DFT results

* MoAsF in R3m, two-dimensional structure, 1 layer: HSE03 (remark: doubtful) ionisation energy 6.13 eV
* (110)-oriented rutile TiO₂ surface, 9.7 Å film: PBE0+D3(BJ)-ATM ionisation energy 8.85 eV [measured: ionisation energy = 8.2 eV ((110) face)]